First-principles data

AsBiSe2Te [R3m], nanosheet, 2 layers by PBE+D3(BJ) (remark: doubtful) → electron affinity 4.93 eV
4H-germanium [P63/mmc], (0001) slab, 19.7 Å film, hydrogen-capped by DFT-PBEsol → electron affinity 4.17 eV
zinc germanium nitride (ZnGeN2) [R3m], (11-20) slab, 4.8 Å film by DFT (LDA) → electron affinity 5.42 eV
As2Ga3P [I-4m2], (100) slab, 8.0 Å film by PBE0@PBE → electron affinity 3.39 eV
Mo2Te3S [Cm], sheet, 1 layer by DFT-r2SCAN (remark: doubtful) → electron affinity 3.68 eV
WMoS2Se2 [Cm], sheet, 2 layers by r²SCAN+D3(BJ) (remark: doubtful) → electron affinity 3.70 eV
orthorhombic perovskite lanthanum scandate, (100) slab, 8.6 Å film by B3LYP → electron affinity 1.59 eV
cesium iodide (CsI), (110) slab, about 10 Å thick by DFT-PBE → electron affinity 1.64 eV
barium cuprate (BaCuO2) [Cmcm], (001) slab, 8.0 Å film by DFT-r2SCAN → electron affinity 2.91 eV
BrI5Rb2Si [I4mm], (100) slab, 15.8 Å film by HSE06@PBE → electron affinity 5.10 eV
O4SiW [Cmmm], (100) slab, 6.4 Å film by DFT-r2SCAN → electron affinity 4.74 eV
K2PtH4 (potassium platinum hydride) [I4/mmm], (100) slab, 14.2 Å film by DFT-PBE → electron affinity 2.19 eV
GaAl2Sb3 (gallium aluminum antimonide), (11-20) slab, about 9 Å thick ({110} on the underlying cubic axes), with P for the outermost Sb by PBE+D3(BJ) → electron affinity 4.24 eV
Ga3AlN4 (gallium aluminum nitride) [Cm], (010) slab, 6.3 Å film by DFT-PBEsol → electron affinity 3.89 eV
wurtzite aluminum nitride, (10-10) slab, 13.5 Å film by DFT (LDA) → electron affinity 3.21 eV [experiment: AlN (P63mc): electron affinity = 1.9 eV]
BiGeSbTe4, neutral point defect v_Te (next to 3 Bi) in a sheet, 28-atom cell by DFT-PBEsol (remark: doubtful) → electron affinity 4.40 eV
Ag2GeS3 [Cmc21], (010) slab, 3.5 Å film by DFT-PBE → electron affinity 3.98 eV
Pb2STe [C2/m], (010) slab, 11.0 Å film by DFT-PBEsol → electron affinity 4.34 eV
α-quartz germanium dioxide [P3221], (0001) slab, 9.6 Å film by DFT (LDA) → electron affinity 5.31 eV
beta-beryllium oxide, (001) slab, 4.0 Å film by DFT-PBEsol → electron affinity 1.96 eV [experiment: BeO (P63mc): electron affinity = 1.5 eV]
zincite (zinc oxide), (10-10) slab, 8.4 Å film by RPBE+D3 → electron affinity 4.50 eV [experiment: electron affinity = 4.6 eV ((10-10) face)]
Mo3S5Se [Cm], nanosheet, 2 layers by SCAN (remark: doubtful) → electron affinity 4.07 eV
Sn2SSe3 [Cm], sheet, 3 layers by r²SCAN+D3(BJ) (remark: doubtful) → electron affinity 5.17 eV
Sc3AlN4 [C2/m], (010) surface, 7.7 Å film by BLYP → electron affinity 2.29 eV